Simulation summary

When SnZnCu2S4 (space group Aem2) is calculated with PET-MAD-S 1.6 (machine-learned potential), the formation energy per atom is -0.52 eV per atom. In the lab, SnZnCu2S4 (I-4) shows a formation enthalpy of -468 kJ/mol, or -0.606 eV per atom (at 298 K, by reaction calorimetry from simple sulphides).
When MoTaAsP (space group Imm2) is calculated with DFT (PBEsol), the formation energy per atom is -0.65 eV per atom.
We ran r2SCAN+SOC on RhLiSi2 (space group P4/nmm) and found that its formation energy per atom is -0.42 eV per atom.
When Ga5AlCu2La2 (space group Amm2) is calculated with HSE06 hybrid DFT (remark: doubtful: it includes the strain energy of another functional's geometry), the formation energy per atom is -0.59 eV per atom.
When ZnPtFeTi (space group F-43m) is calculated with HSE06 hybrid DFT (remark: doubtful: it includes the strain energy of another functional's geometry), the formation energy per atom is -0.38 eV per atom.
When CuNb2Hf (space group P4/mmm) is calculated with MS-PBEl, the formation energy per atom is 0.10 eV per atom.
We ran HSE06 hybrid DFT on Cd3BeS4 (space group I-42m) and found that its formation energy per atom is -0.82 eV per atom.
We ran DFT-LDA on CdCaOS (space group P6_3mc) (remark: doubtful: it includes the strain energy of another functional's geometry) and found that its formation energy per atom is -1.89 eV per atom.